lithium metaborate (LiBO₂) in #33 | GW (G₀W₀@r2SCAN) | calculated E_gap: 11.60 eV [experiment: LiBO2 (P21/c): optical gap 7.56 eV (vacuum-UV transmission cutoff)]
RhAs in Pnma | r2SCAN | magnetic moment: 0.00 μB per atom
LaHg₃ in #194 | PBE | volumetric mass density: 11.56 g/cm³ | E_compound − E_competing phases: -71 meV/atom | cohesive energy: 1.64 eV atom⁻¹ | density of states at the Fermi energy: 0.70 per eV per atom [experiment: density 12.3 g/cm³ (Ni3Sn type, hexagonal, X-ray density, calculated from measured cell)]
TiSnF₈ in #7 | r2SCAN+rVV10 | magnetic moment: 0.00 μB per atom
Mo2F7 in Cmcm | r2SCAN+U | V/N: 14.5 A^3/atom
CeTa₃N₅ in #63 | PBE | calculated E_gap: 0.00 eV
NaBeP in #129 | DD-r2SCANH | DD-r2SCANH minimum direct gap minus fundamental gap: 0.07 eV
SrLuCuFeO₅ in #99, double counting: fixed, kelvin: 600 | PBEsol+DMFT at 600 K with a fixed double counting | magnetic-ion contribution to the states at the poorer edge of the DMFT gap (0 if there is no gap or a wide band sets it): 0.0 %
vanadium diboride (VB₂) in #166 | r2SCAN | magnetic moment: 0.00 μB per atom
NbSiSe₂Br₆ in #1 | HSE06 | calculated E_gap: 1.89 eV
ZrCrSi in #62 | r2SCAN | magnetic moment: 0.00 μB per atom
Na₂CdCl₄ in #55 | r2SCAN | volumetric mass density: 3.02 g/cm³ | E_compound − E_competing phases: 5 meV/atom | cohesive energy: 2.99 eV atom⁻¹
europium dihydride (EuH₂) in #62 | PBE | calculated smallest direct gap: 0.27 eV [experiment: band gap 1.85 eV (optical absorption)]
InMoF6 in R-3 | r2SCAN+U | formation energy from the elements: -2.81 eV atom⁻¹
CrAsS in Pca21 | r2SCAN | formation energy from the elements: -0.62 eV atom⁻¹
BaMn2N2 in I4/mmm | r2SCAN | highest magnetic moment on any atom: 3.28 μ_B | magnetic polarization J: 0.00 T | ferromagnetic stabilization energy relative to the lowest competing magnetic order: -669.8 meV per magnetic atom
MgFeMo2O8 in P2 | r2SCAN+U | volumetric mass density: 4.94 g/cm³ | E_compound − E_competing phases: 44 meV/atom
NaAlS₂ in #164 | r2SCAN+rVV10 | volumetric mass density: 2.68 g/cm³ | cohesive energy: 4.15 eV atom⁻¹
MnPdF₅ in #2 | r2SCAN | V/N: 12.7 A^3/atom
Li₃LuO₃ in #11 | HSEsol | calculated smallest direct gap: 6.22 eV | volumetric mass density: 5.89 g/cm³ | E_compound − E_competing phases: 41 meV/atom
InThSe3 in P-3m1 | HSE06 | calculated E_gap: 1.23 eV
CsMnHO in #46 | a study of an altermagnet's splitting in HSE06 (with r2SCAN's k-mesh correction) | mean AM spin splitting at the HSE06 level: 0.018 eV
Lu₂FeS₄ in #227 | r2SCAN | formation energy from the elements: -1.77 eV atom⁻¹
Mg4BeH4(BH4)6 in P-4 | r2SCAN | magnetic moment: 0.00 μB per atom